{"formula": "Au4 Be1 S6", "sg": "R-3m, rhombohedral", "xc": "LDA", "volume [Å³/atom]": 21}
{"formula": "B3 Ga1 N2 P2", "sg": "Amm2, orthorhombic", "xc": "PET-OMAD-S (machine-learned potential)", "volume [Å³/atom]": 10}
{"formula": "cubic BN", "case": "biaxially strained by -1.5% in the (111) plane", "xc": "PBEsol", "volume [Å³/atom]": 6, "observed": "unstrained BN (F-43m): volume 5.91 Å³/atom (diffraction)"}
{"formula": "Cd3SiO5", "sg": "P4/nmm", "xc": "PBE", "volume [Å³/atom]": 14}
{"formula": "Al1 K1 S1 Te1", "sg": "Pmm2, orthorhombic", "case": "under 3 GPa", "xc": "PBE+D4", "volume [Å³/atom]": 29}
{"formula": "Cr", "sg": "Im-3m, cubic", "xc": "PBE", "remark": "doubtful", "volume [Å³/atom]": 12, "observed": "volume 11.99 Å³/atom (diffraction)"}
{"formula": "As1 Cd1 Ge1 N1", "sg": "P3m1, trigonal", "case": "under 3 GPa", "xc": "SevenNet-0 (machine-learned potential)", "volume [Å³/atom]": 19}
{"formula": "Hg1 K1", "sg": "P-1, triclinic", "case": "biaxially strained by +1.5% in the (001) plane", "xc": "MACE-MPA-0 (machine-learned potential)", "volume [Å³/atom]": 41, "observed": "unstrained Hg1 K1 (P-1): volume 36.73 Å³/atom (diffraction)"}
{"formula": "TiPtAl2", "sg": "Fm-3m", "xc": "PBE", "volume [Å³/atom]": 15}
{"formula": "Sn3SiO8", "sg": "C2/m", "xc": "PBE", "volume [Å³/atom]": 11}
{"formula": "Nb1 Ta3", "sg": "Cmmm, orthorhombic", "xc": "PBEsol", "volume [Å³/atom]": 18}
{"formula": "Cu3 Ga1 Ni3 Ta1", "sg": "Pmmm, orthorhombic", "case": "-2.4% strain applied along the [100] axis", "xc": "PET-OMat-S (machine-learned potential)", "volume [Å³/atom]": 12}
{"formula": "Ge2 Th3", "sg": "P4/mbm, tetragonal", "case": "biaxially strained by -0.75% in the (001) plane", "xc": "r2SCAN", "volume [Å³/atom]": 26, "observed": "unstrained Ge2 Th3 (P4/mbm): volume 26.51 Å³/atom (diffraction)"}
{"formula": "Ni2 Sb1 Tb5", "sg": "I4/mcm, tetragonal", "xc": "PBE", "volume [Å³/atom]": 25}
{"formula": "Ge3 Sn1", "sg": "R3m, rhombohedral", "case": "-2% strain applied along the [0001] axis", "xc": "PBE", "volume [Å³/atom]": 27}
{"formula": "Hf1 S8 W3", "sg": "P-6m2, hexagonal", "xc": "PBE+D3(BJ)", "volume [Å³/atom]": 18}